How well do first-principles methods describe C20O2I2F8 (P21/c)?

Volume. Calculations give 12.68 Å³/atom with r2SCAN+rVV10. In the lab it is 13.07 Å³/atom (100 K, diffraction).